Calculated properties

PET-MAD-S 1.6 (machine-learned potential) gives Si3Ge2Sn (P3m1, #156) a bulk modulus B_0 of 69 GPa.
SCAN predicts that WV3O8 (C2/m, #12) has a net magnetic moment μ of 0.42 μ_B/atom.
DFT (r2SCAN) predicts that NaV4Cr3O12 (P1, #1) has a largest local magnetic moment (spin contribution) of 3.480 μ_B.
DFT (PBE) gives tantalum pentoxide (Pbam, #55) (+2.4% shear, axes [100] and [010]) an electron effective mass m* of 0.72 m₀.
DFT (LDA) predicts that ZrAu (Pm-3m, #221) has a DOS near E_F (about ±0.2 eV) of 1.249 states/eV per atom and a ⟨v_F⟩ of 3.888 10⁵ m/s.
rev-vdW-DF2 gives SrNaInHg (P4/nmm, #129) a DOS near E_F (about ±0.2 eV) of 0.620 states/eV per atom.
DFT (PBE) predicts that Sr2LaTaAs4 (C2/m) has a DOS near E_F (about ±0.2 eV) of 0.205 states/eV per atom.
DFT (PBE) predicts that SnSi5C6 (P3m1, #156) (under uniaxial strain of +1.6% in the [0001] direction) has a cell volume per atom of 11.6 A^3/atom.
DFT (PBEsol) predicts that Ta2NbW2C5 (R-3m, #166) (at 5 GPa) has a cell volume per atom of 10.5 A^3/atom.
optB88-vdW predicts that PbSiGe2 (R3m, #160) (under uniaxial strain of -3% in the [1-100] direction) has a computed band gap of 0.00 eV.
SevenNet-l3i5 (machine-learned potential) predicts that SnSi2Ge3 (Imm2, #44) (under uniaxial strain of -1% in the [010] direction) has a strain energy per atom of 0.609 meV/atom and an applied uniaxial stress (σ > 0 for tension) of -0.810 GPa.
DFT (PBE) predicts that CuGeO2 (P4/nmm, #129) has a DOS near E_F (about ±0.2 eV) of 0.269 states/eV per atom.
DFT (PBE) gives Ti4NiAl11 (P4mm, #99) a largest local magnetic moment (spin contribution) of 0.300 μ_B.
DFT (PBEsol) gives delta′-niobium nitride (-0.5% (0001) biaxial strain) (remark: without LO-TO splitting) a maximum zone-center phonon frequency (no LO-TO splitting) of 666 1/cm.
DFT (PBEsol) predicts that Ruddlesden-Popper Sr2SnO4 (I4/mmm) (-2% biaxial strain in the (100) plane) has an orientationally averaged effective hole mass (harmonic average) of 1.316 m₀, a strain energy per atom of 11.30 meV/atom and a ⟨σ_∥⟩ (tension positive) of -6.215 GPa.
RPBE+D3 gives wurtzite cadmium telluride (remark: without LO-TO splitting) a maximum zone-center phonon frequency (no LO-TO splitting) of 137 1/cm. In the lab, CdTe (F-43m) shows a highest zone-centre phonon of 141 cm⁻¹ (Raman scattering).
DFT (PBE) predicts that MoNiSi (F-43m) has a DOS near E_F (about ±0.2 eV) of 0.911 states/eV per atom, a ⟨v_F⟩ of 1.975 10⁵ m/s, a spin polarization near the Fermi level of 25.25 % and a largest local magnetic moment (spin contribution) of 1.114 μ_B.
SevenNet-0 (machine-learned potential) gives TaSSe (P-6m2, #187) (remark: doubtful: it includes the strain energy of another functional's geometry) a ΔH_f of -0.92 eV/atom.
DFT (PBEsol) predicts that KF (Fm-3m) (+2% uniaxial strain along [001]) has a strain energy per atom of 1.101 meV/atom and an applied uniaxial stress (σ > 0 for tension) of 1.157 GPa.
DFT (PBEsol) gives C54-titanium disilicide (under uniaxial strain of +2% in the [010] direction) a cell volume per atom of 14.1 A^3/atom. As measured, unstrained TiSi2 (Fddd) has a volume of 14.14 Å³/atom (diffraction).
Stillinger-Weber (force field) predicts that Cd8S4Se3Te (Pm, #6) (under uniaxial strain of +1% in the [001] direction) has a cell volume per atom of 27.1 A^3/atom.
DFT (LDA) predicts that sodium lanthanum titanate (Pmm2, #25) (at 10 GPa) has a maximum distance from O to its first-shell neighbors of 1.983 angstrom and a volumetric change of -4.306 %.
MACE-MPA-0 (machine-learned potential) predicts that ScIrSi3 (I4mm, #107) has a G_VRH of 39.24 GPa, a Hill-averaged Young's modulus of 107.4 GPa, a C11 of 161.0 GPa, a C12 of 101.2 GPa, a C13 of 117.5 GPa and a C33 of 278.9 GPa.
SevenNet-0 (machine-learned potential) gives Ga3AlO6 (R3) a cell volume per atom of 9.7 A^3/atom.
PBE+U predicts that NaSrNi2F7 (Imma, #74) has a net magnetic moment μ of 0.00 μ_B/atom.
DFT (PBEsol) gives BAl2As3 (P3m1) a bulk modulus B_0 of 82 GPa.
DFT (r2SCAN) predicts that smithsonite (ZnCO3) (R-3c) (+0.8% biaxial strain in the (0001) plane) has an orientationally averaged effective hole mass (harmonic average) of 1.684 m₀, a strain energy per atom of 1.108 meV/atom and a ⟨σ_∥⟩ (tension positive) of 2.365 GPa.
DFT (PBEsol) predicts that RuNiGe4 (R-3m) (-1% uniaxial strain along [11-20]) has a DOS near E_F (about ±0.2 eV) of 0.484 states/eV per atom, a strain energy per atom of 0.304 meV/atom and an applied uniaxial stress (σ > 0 for tension) of -0.671 GPa.
PET-MAD-S 1.6 (machine-learned potential) gives strontium hafnate (Pm-3m, #221) (lattice parameters set to SrTiO3 values) a bulk modulus B_0 of 332 GPa.
r²SCAN+rVV10 gives Mo2Se3Te (Imm2) a computed band gap of 0.86 eV. Experiment gives Mo2Se3Te (alloy, P63/mmc) an optical gap of 1.42 eV (1 layer, photoluminescence peak).
PBE0 gives Hg3SSeTe (P3m1, #156) (remark: doubtful: the k-mesh, or the interpolation on it, may be too coarse) a computed lowest direct bandgap of 0.669 eV.
MACE-MPA-0 (machine-learned potential) gives Sr2TaSnO6 (P4/mmm, #123) a bulk modulus B_0 of 73 GPa.